Calculations on arsenopyrite-type FeAsSe with HSE06 yield a volume of 15.4 Å³ per atom. Calculations on trimanganese silicide (R-3m, #166) with HSE06 (remark: doubtful) yield a volume of 16.0 Å³ per atom. As measured, Mn3Si (Fm-3m) has a volume of 11.71 Å³/atom (diffraction). With MS2, we obtain for LaC8 (P6/mmm, #191) a volume of 11.2 Å³ per atom. With PBEsol, we obtain for GdRuSi (P4/nmm, #129) a volume of 19.0 Å³ per atom. As measured, it has a volume of 19.11 Å³/atom (diffraction). Calculations on Mo2Ru3Ni (P3m1, #156) with r2SCAN+rVV10 yield a volume of 13.7 Å³ per atom. With PET-OMat-S (machine-learned potential), we obtain for Mg4AgCu (I422, #97) a volume of 19.5 Å³ per atom. With MACE-MPA-0+D3(BJ) (machine-learned potential), we obtain for InGaAl3P5 (Imm2, #44) a volume of 21.3 Å³ per atom. With r2SCAN+rVV10, we obtain for TiCu2Al4 (R3m, #160) a volume of 14.7 Å³ per atom.